DFT results

According to PET-MAD-S 1.6 (machine-learned potential), AgGa2SbSe2 (I-4m2) has a cell volume per atom of 27 Å³ per atom. According to SevenNet-0 (machine-learned potential), orthorhombic ordered AlSb$_{0.2}$As$_{0.8}$ (Immm) has a K$_0$ of 71 GPa. According to SG4, NiAs-type PtSn (P63/mmc) (+1.5% biaxial strain in the (0001) plane) has a DOS within ~0.2 eV of E$_F$ of 0.370 states/eV per atom, a Fermi velocity averaged over the Fermi surface of 9.832 10⁵ m/s, an E$_{strained}$ − E$_{unstrained}$ of 7.807 meV/atom and a mean in-plane stress σ$_∥$ (positive = tensile) of 3.920 GPa. At the LDA level, cubic CaHg$_3$F$_8$ (Pm-3m) shows a calculated electronic band gap of 1.5 eV. According to r2SCAN, orthorhombic SrCaHf$_2$O$_6$ (Pmc2$_1$) has an electron effective mass m* of 0.75 mₑ. At the r2SCAN level, tetragonal HfSiO$_4$ (I4$_1$/amd) shows an enthalpy of formation of -3.5 eV/atom. When HfSiO4 (I41/amd) is measured, the formation enthalpy is -2050 kJ/mol (powder, 298 K, drop solution calorimetry). According to CAM-B3LYP+SOC, monoclinic YLu$_2$F$_3$Br$_6$ (C2/m) (-1% uniaxial strain along [001]) has a calculated electronic band gap of 7.7 eV. At the r²SCAN+SOC level, rhombohedral Nb$_2$TaVC$_4$ (R-3m) shows a DOS within ~0.2 eV of E$_F$ of 0.404 states/eV per atom.